DFT results

AlCu (P4/mmm) (-2.25% uniaxial strain along [110]) was studied in PET-OMat-S (machine-learned potential) (remark: without LO-TO splitting), where its highest phonon wavenumber at q = 0 (without LO–TO splitting) equals 262 cm-1.
Within r²SCAN+SOC, GaAlBN3 (P3m1) (remark: doubtful: it includes the strain energy of another functional's geometry) is found to have a ΔEf of -0.86 eV atom⁻¹.
NaLaSn2S6 (P4/mmm) was studied in WC, where its volume per atom equals 25.0 Å3/atom.
Experimentally, Rb2S (Fm-3m) has a formation enthalpy of -362 kJ/mol, or -1.25 eV/atom (298 K, thermochemical tables). Within DFT (LDA), cubic Rb2S is found to have a ΔEf of -1.14 eV atom⁻¹.
Cr4AlSnC2 (P-6m2) was studied in DFT (LDA), where its DOS near EF (about ±0.2 eV) equals 0.939 states/eV per atom, its spin polarisation near the Fermi level equals -9.37 % and its maximum local spin moment equals 0.680 μ_B.
Within DFT (PBEsol), ordered Ta3Sn0.5Ge0.5 (Pm-3) (remark: without LO-TO splitting) is found to have a highest phonon wavenumber at q = 0 (without LO–TO splitting) of 198 cm-1.
TaP4 (P4/mmm) was studied in MACE-MPA-0 (machine-learned potential), where its G_Hill equals 68.52 GPa, its E_Hill equals 173.3 GPa and its highest zone-center phonon frequency of the computed cell equals 440.7 cm-1.
Within MACE-MPA-0 (machine-learned potential), In4P2AsSb (P-4m2) (at 4 GPa) is found to have a volume per atom of 27.7 Å3/atom.